First-principles data

[SevenNet-0 (machine-learned potential)] Al2C2Sc2Si in R3m: bulk modulus = 110 GPa
[MACE-MPA-0 (machine-learned potential)] ZnSnO3 in R32: bulk modulus = 157 GPa
[DFT (r2SCAN)] Hf3InN4 in Pm-3m: bulk modulus = 238 GPa
[MACE-MPA-0 (machine-learned potential)] AlGa6Sb7 in Imm2: bulk modulus = 50 GPa
[MACE-MPA-0 (machine-learned potential)] Al3As2Sb in P3m1, on the lattice of Ga3As2Sb: bulk modulus = 59 GPa
[MACE-MPA-0 (machine-learned potential)] Au2AgInSn in P-6m2: bulk modulus = 63 GPa
[PET-MAD-S 1.6+D3(BJ) (machine-learned potential)] InSbSeTe2 in Cm: bulk modulus = 28 GPa
[SevenNet-l3i5 (machine-learned potential)] AlCe2O6Ti in P4/mmm: bulk modulus = 184 GPa
[vdW-DF-cx] NiSb2Tl in P-4m2: bulk modulus = 45 GPa
[DFT (PBE)] Cd2HgS2Se in P3m1: bulk modulus = 49 GPa
[PET-OMat-S (machine-learned potential)] Mo3N4Zr in C2/m: bulk modulus = 267 GPa
[SevenNet-l3i5 (machine-learned potential)] O2PbSnTe in I4mm: bulk modulus = 44 GPa
[DFT (PBE)] GaIn2N3 in P-3m1: bulk modulus = 171 GPa
[SevenNet-0 (machine-learned potential)] BiLiO3 in R-3c, on the lattice of LiNbO3: bulk modulus = 163 GPa
[DFT (PBEsol)] fcc Pd: bulk modulus = 207 GPa; vs expt.: bulk modulus = 181 GPa (fcc, 298 K)
[CHGNet 0.3.0 (machine-learned potential)] rock-salt ZrN in Fm-3m: bulk modulus = 220 GPa; vs expt.: bulk modulus = 248 GPa
[EAM (force field)] TiW6 in Fmmm: bulk modulus = 261 GPa
[PET-OMat-S (machine-learned potential)] Cd2CeIn3Rh in P-4m2: bulk modulus = 65 GPa
[DFT (PBE)] B2Ru in Fddd: bulk modulus = 298 GPa; vs expt.: B2Ru (Pmmn): bulk modulus = 281 GPa (X-ray diffraction under pressure)
[DFT (r2SCAN)] bcc Sb: bulk modulus = 64 GPa; vs expt.: Sb (trigonal, R-3m): bulk modulus = 42 GPa
[DFT (PBE)] rock-salt CdS in Fm-3m: bulk modulus = 73 GPa; vs expt.: CdS (hexagonal, P63mc): bulk modulus = 59 GPa (293 K, polycrystal average from single-crystal data)
[optB88-vdW] ReNi2Zn in Pmmm: bulk modulus = 210 GPa
[PET-OMat-S (machine-learned potential)] BiGa5Sb4 in Cm: bulk modulus = 41 GPa
[PBE+D3(BJ)] alpha-Cl2Mg in R-3m: bulk modulus = 22 GPa